Simulation summary

Within PET-OMat-S+D3(BJ) (machine-learned potential), CdCl2 in R-3m ((0001) in-plane biaxial strain of +2.4%) is found to have a mean atomic volume of 25.8 A^3/atom. Experimentally, unstrained CdCl2 (R-3m) has a volume of 24.94 Å³/atom (diffraction). Within GGA-PBEsol, RhO2 in P42/mnm (at 6 GPa) is found to have a mean atomic volume of 10.0 A^3/atom. TiNbC2 in P4/nmm (2 + 2 superlattice) was studied in GGA-PBEsol, where its mean atomic volume equals 10.5 A^3/atom. Ge2STe in R3m ((0001) in-plane biaxial strain of +1.5%) was studied in DFT-LDA, where its mean atomic volume equals 22.6 A^3/atom. Within GFN1-xTB (tight binding), c-BAs (pressure: 12 GPa) is found to have a mean atomic volume of 12.2 A^3/atom. When BAs (F-43m) at ambient pressure is measured, the volume is 13.63 Å³/atom (diffraction). GaAlAs2 in P3m1 was studied in GGA-PBEsol, where its mean atomic volume equals 22.8 A^3/atom. Within PET-OMAD-S (machine-learned potential), Ga-I ([100] axis strained uniaxially by +0.5%) is found to have a mean atomic volume of 19.1 A^3/atom. In experiments on unstrained Ga (Cmce), the volume is 19.59 Å³/atom (diffraction). α-Sn in Fd-3m (at 0.5 GPa) was studied in GFN1-xTB (tight binding), where its mean atomic volume equals 34.1 A^3/atom. Experiment gives Sn (Fd-3m) at ambient pressure a volume of 34.19 Å³/atom (diffraction).